Simulation summary

r2SCAN predicts that PbBPO5 (P3121) (+1.2% biaxial strain in the (10-10) plane) has an atomic volume of 12.1 Å³ per atom. Measurements on unstrained PbBPO5 (P3121) find a volume of 11.55 Å³/atom (diffraction).

PET-MAD-S 1.6+D3(BJ) (machine-learned potential) gives triclinic Pb4H6Cl10Si4 (P-1, #2) (at 4.5 GPa) an atomic volume of 19.5 Å³ per atom.

SCAN predicts that cubic AgAu (Pm-3m, #221) has an atomic volume of 17.2 Å³ per atom.

SevenNet-0 (machine-learned potential) predicts that Hf2CrNi (P4/mmm) has an atomic volume of 16.2 Å³ per atom.

HSE06 predicts that triclinic Ru2As2TeSe (P-1, #2) (at 6 GPa) has an atomic volume of 17.8 Å³ per atom.

EAM (force field) gives fcc Ag (+1.5% biaxial strain in the (110) plane) an atomic volume of 17.4 Å³ per atom. As measured, unstrained Ag (Fm-3m) has a volume of 17.06 Å³/atom (diffraction).

r2SCAN+D3(BJ) predicts that CuAu-ordered InCuS2 (P-4m2, #115) (+0.8% biaxial strain in the (001) plane) has an atomic volume of 21.0 Å³ per atom. Measurements on unstrained InCuS2 (I-42d) find a volume of 21.04 Å³/atom (diffraction).

MACE-MPA-0 (machine-learned potential) gives orthorhombic Hg4CdSeTe4 (Imm2, #44) (-1% biaxial strain in the (001) plane) an atomic volume of 35.4 Å³ per atom.

SevenNet-0 (machine-learned potential) gives tetragonal K2CP2 (I4/mmm, #139) an atomic volume of 42.6 Å³ per atom.

PET-OMat-S+D3(BJ) (machine-learned potential) gives tetragonal Ga2Te5 (I4/m, #87) (+1% uniaxial strain along [100]) an atomic volume of 30.5 Å³ per atom.

r2SCAN gives TaNbRu3 (Cmmm) an atomic volume of 15.7 Å³ per atom.

PBEsol gives monoclinic NiPd2CoSi4 (Pm, #6) an atomic volume of 13.1 Å³ per atom.

r2SCAN+D3(BJ)-ATM gives YCu2Sn2 (P4/nmm) (+1% biaxial strain in the (001) plane) an atomic volume of 20.2 Å³ per atom.

PBEsol gives tetragonal Zn2GeVAs4 (I-42m, #121) (remark: not the ground state) an atomic volume of 22.1 Å³ per atom.

GFN1-xTB (tight binding) gives rhombohedral ordered AlP0.2As0.8 (R-3m, #166) (+1.2% uniaxial strain along [0001]) an atomic volume of 16.7 Å³ per atom.

vdW-DF2 gives In3Ga3PAs5 (R3) (-1% uniaxial strain along [0001]) an atomic volume of 28.4 Å³ per atom.